AlNb in P-6m2 by GGA-PBEsol → average volume per atom 17 Å3/atom
Li3PSe4 in Pmn21, at 6 GPa by r²SCAN → lowest zone-centre optic mode frequency (negative when imaginary) 25.55 cm⁻¹, ε_∞ (isotropic average) 5.102, n_∞ (orientational average) 2.259
anti-CdI2-type Ti2O in P-3m1 by GGA-PBEsol → bulk modulus B_0 197 GPa
ZrSi2 in Cmcm by PET-OMat-S (machine-learned potential) (remark: without LO-TO splitting) → highest phonon wavenumber at q = 0 (without LO–TO splitting) 422 cm⁻¹
YRhAuCu in Pmmm by GGA-PBEsol → bulk modulus B_0 142 GPa
MgCdI2 in P63/mmc by WC (remark: doubtful: it includes the strain energy of another functional's geometry) → E_form -0.7 eV/atom
As4Se4Br3Cl in Cm, on the lattice of Sb4Se4Br3Cl by HISS → calculated minimum vertical band gap 1.619 eV
Au2VTi5 in P-4m2 by r²SCAN → unit-cell edge length a 5.046 Å, c-axis length 5.027 Å, crystallographic density D_x 8.877 g/cm3, nearest-neighbor distance averaged over all atoms 2.579 Å
Cd4SSe2Te in I-4 by PET-OMat-S (machine-learned potential) → average volume per atom 30 Å3/atom
IrLiRb2I6 in P-3m1, at 1 GPa by HSE06 → calculated minimum vertical band gap 2.641 eV
Ir2V3Nb3 in R32 by GGA-PBEsol → average volume per atom 15 Å3/atom
ZrTe2 in R-3m by LDA → electronic DOS in a window of about ±0.2 eV centered on the Fermi energy 0.308 states/eV per atom, Fermi-surface average of v_F 4.555 10⁵ m/s
Sn2GeSi5 in P-42m by r²SCAN → effective mass of electrons 0.14 m_0
wurtzite BP, -3.6% uniaxial strain along [0001], other dimensions held by r²SCAN → nearest-neighbor distance averaged over all atoms 1.926 Å, shortest B–neighbor distance in the first coordination shell 1.926 Å, d_max from B to its first coordination shell 1.946 Å
Cu3AsS4 in I-42m, +3% uniaxial strain along [100], other dimensions held by r²SCAN (remark: without LO-TO splitting) → highest phonon wavenumber at q = 0 (without LO–TO splitting) 312 cm⁻¹
3R-WS2 by LDA → calculated minimum vertical band gap 1.825 eV; vs experiment: smallest direct gap = 2.06 eV (3R, 77 K, A exciton transition energy, exciton binding not added)
Ag3ZnYBa in Cc by PET-OMat-S (machine-learned potential) (remark: doubtful: the cell and its end members may not have kept one structure) → enthalpy of mixing ΔH_mix from the Immm end members BaYZn4 and BaYAg4 -3.009 meV atom⁻¹
Al3Cu4Mo in P4/mmm by PBEsol+SOC → electronic DOS in a window of about ±0.2 eV centered on the Fermi energy 0.550 states/eV per atom
K2HfBr6 in C2/m by PET-MAD-S 1.6 (machine-learned potential) (remark: without LO-TO splitting) → highest phonon wavenumber at q = 0 (without LO–TO splitting) 205 cm⁻¹
Au5Sn in C2 by r²SCAN → crystallographic density D_x 16.60 g/cm3, nearest-neighbor distance averaged over all atoms 2.914 Å, unit-cell edge length a 8.946 Å, lattice constant b 5.135 Å, c-axis length 5.705 Å, ∠(a, c) of the conventional cell 122.6 degrees; vs experiment: Au5Sn (ζ', R32): density = 16300 kg/m³, or 16.3 g/cm³
Al2SrO4 in C2 by HSE06 → calculated bandgap energy 5.9 eV; vs experiment: Al2SrO4 (P21): band gap = 6.5 eV
Zr2Zn in P63/mmc by vdW-DF-cx → E_form -0.2 eV/atom
Pd3Rb2Se4 in Fmmm by rMS-RPBEl → E_form -0.7 eV/atom
NbTa2CN2 in Cm by r²SCAN → electronic DOS in a window of about ±0.4 eV centered on the Fermi energy 0.405 states/eV per atom, ω_max(Γ) of the simulation cell 647.4 cm⁻¹, enthalpy of mixing ΔH_mix from the Amm2 end members Ta2NbN3 and Ta2NbC3 -22.69 meV atom⁻¹
In7P2Sb5 in R3m by r²SCAN → calculated bandgap energy 0.0 eV
Be2SbN3 in Cmc21, on the lattice of Be2PN3 by HSE06 → calculated bandgap energy 3.8 eV
IrB2 in Pmmn by AM05 → average volume per atom 9 Å3/atom
tetragonal InTlTe2, at 4.5 GPa by PET-OMAD-S (machine-learned potential) → average volume per atom 28 Å3/atom; vs experiment: InTlTe2 (I4/mcm) at ambient pressure: volume = 32.28 Å³/atom (diffraction)
In2Al3Sb5 in I-4m2, at 1 GPa by HSE06 → calculated minimum vertical band gap 1.507 eV
MoW3C4 in Pmm2 by r²SCAN → electronic DOS in a window of about ±0.2 eV centered on the Fermi energy 0.156 states/eV per atom
Ni5Sn in R32 by optB88-vdW → calculated bandgap energy 0.0 eV
SnPb5Se6 in P-31m by GGA-PBEsol → calculated bandgap energy 0.0 eV